DFT results

formula  symmetry  method  remark  ω_max(Γ) [cm^-1]  lab value
wurtzite GaAs  -  DFT (r2SCAN)  without LO-TO splitting  271  GaAs (P63mc): highest zone-centre phonon = 267 cm⁻¹ (nanostructure, Raman scattering at room temperature)
trigonal Nb2CN  P-3m1  PET-OMat-S (machine-learned potential)  without LO-TO splitting  690  -